Calculated properties

elemental chlorine [Cmce, No. 64], at 1.5 GPa by rev-vdW-DF2 => calculated smallest direct gap 2.006 eV
Bi2Hg3S2Cl8 [C2/m, No. 12] by rev-vdW-DF2 => calculated smallest direct gap 2.892 eV; vs experiment: optical gap 3.26 eV (at an unstated temperature, by optical measurement)
Au-In-Sn compound Au4In3Sn3 [P2/c, No. 13] by HISS => density of states within about 0.4 eV of the Fermi level 0.334 states/eV per atom
Mn-Co compound MnCo7 [P-6m2, No. 187] by BLYP (remark: doubtful) => density of states within about 0.2 eV of the Fermi level 0.983 states/eV per atom, spin polarisation near the Fermi level -36.27 %, largest spin moment on one atom 2.346 μB
cobalt zirconium silicide (Co2ZrSi2) [I4/mmm, No. 139], -3% uniaxial strain along [100], other dimensions held by DFT (r2SCAN) => density of states within about 0.2 eV of the Fermi level 0.407 states/eV per atom, energy relative to the unstrained cell 13.51 meV/atom, uniaxial stress, positive in tension -11.08 GPa
Nb2Ta2SiC2 [R3m, No. 160], +1.2% biaxial strain in the (0001) plane by DFT (r2SCAN) => strain normal to the (0001) plane -1.436 %
Au-Ag-Sn compound Au4Ag4Sn [I4/mmm, No. 139] by vdW-DF-cx => calculated band gap 0.00 eV
niobium oxide (Nb4O5) [P4_2/nmc, No. 137], -2.4% biaxial strain in the (110) plane by DFT (r2SCAN) => lattice constant a 6.646 Å, lattice constant c 4.695 Å, density 7.239 g/cm³, mean distance to the nearest neighbour 2.072 Å, shortest distance from O to its first shell of neighbours 2.056 Å, longest distance from O to its first shell of neighbours 2.185 Å; vs experiment: unstrained Nb4O5 (P42/nmc): a = 6.651, c = 4.814 Å (diffraction)
lithium zinc aluminum selenide (LiZn2AlSe4) [I-4, No. 82] by DFT-PBEsol => bulk modulus 53 GPa
Ta-Nb compound Ta5Nb [P-3m1, No. 164], +1.5% uniaxial strain along [0001], other dimensions held by SevenNet-l3i5 (machine-learned potential) => energy relative to the unstrained cell 2.580 meV/atom, uniaxial stress, positive in tension 2.958 GPa
Hf4InC2Bi [P-6m2, No. 187] by MACE-MPA-0 (machine-learned potential) => lowest optical phonon at the zone centre (negative if imaginary) 43.90 cm⁻¹
chalcopyrite AgGaSe2 [I-42d], +1.12% shear strain between [001] and [110] by hybrid DFT (HSE06) => onset of strong absorption (10 per μm) 2.976 eV, reflectance at 589 nm 22.36 %, refractive index at 589 nm 2.774, extinction coefficient at 589 nm 0.217, refractive index at 193 nm 2.261, extinction coefficient at 193 nm 1.487; vs experiment: unstrained AgGaSe2 (chalcopyrite, I-42d): refractive index 2.8